First-principles data

HgCd$_5$SSe$_5$ (P3m1, no. 156) / PET-MAD-S 1.6 (machine-learned potential) / average volume per atom: 28.4 Å^3/atom
GaAl3SbAs3 (P3m1), +2.4% biaxial strain in the (0001) plane / HSE06 / a: 4.187 Å / c-axis length: 13.36 Å / volumetric mass density: 4.069 g/cm^3 / mean nearest-neighbor separation: 2.500 Å / minimum first-shell distance around As: 2.472 Å / maximum first-shell As–neighbour separation r$_{max}$: 2.539 Å
wurtzite BP (P63mc), +2.25% shear strain between [1-100] and [11-20] / LDA / calculated direct gap E$_g$,dir: 2.471 eV; vs expt.: BP (F-43m): smallest direct gap = 4.25 eV (film, photo- and electroreflectance)
PbU (Pm$\bar{3}$m, no. 221) / HSE03 / average volume per atom: 27.9 Å^3/atom; vs expt.: PbU (I41/amd): volume = 27.57 Å³/atom (diffraction)
Zn$_2$CdO$_3$ (P3m1, no. 156), +1.5% biaxial strain in the (10-10) plane / HSE06 / calculated band gap: 1.08 eV
RbCrSnSe4 (P1), P1 order with 67% unlike pairs / optB88-vdW / maximum atom-resolved spin moment: 3.130 μB
AgLuS$_2$ (I4$_1$md, no. 109) / BEEF-vdW / calculated direct gap E$_g$,dir: 2.212 eV
CuAu I, +1.6% uniaxial strain along [110], other dimensions held / TPSS / D(E) averaged from about 0.2 eV below to about 0.2 eV above E$_F$: 0.305 states/eV per atom / strain energy: 1.237 meV atom⁻¹ / uniaxial stress σ (positive in tension): 3.206 GPa
CoIrRu$_4$ (P3m1, no. 156), -2.4% uniaxial strain along [11-20], other dimensions held / vdW-DF2 / net spin moment: 0.21 μ_B/atom
SnPt$_6$Co (P4/mmm, no. 123), +2% biaxial strain in the (001) plane / N12 / average volume per atom: 15.4 Å^3/atom
AlNi$_{12}$Si$_3$ (P4/mmm, no. 123) / mBEEF / average volume per atom: 10.4 Å^3/atom
LaNbO4 (I41/amd) / PBEsol (remark: doubtful) / hole effective mass (harmonic mean over directions): 1.627 m_0
ZrGe2 (P6222) / PET-OMAD-S (machine-learned potential) / average volume per atom: 17.7 Å^3/atom; vs expt.: ZrGe2 (Cmcm): volume = 17.78 Å³/atom (diffraction)
TlIH6 (R-3m) / PBEsol / formation energy per atom: 0.54 eV atom⁻¹
SnF$_4$ (C2/c, no. 15) / r2SCAN+D3(BJ) (remark: doubtful) / cell length b: 4.868 Å
SnFe$_7$ (I4/mmm, no. 139) / HSE06 / D(E) averaged from about 0.2 eV below to about 0.2 eV above E$_F$: 0.460 states/eV per atom / spin polarization ratio near the Fermi energy: -48.00 % / maximum atom-resolved spin moment: 3.035 μB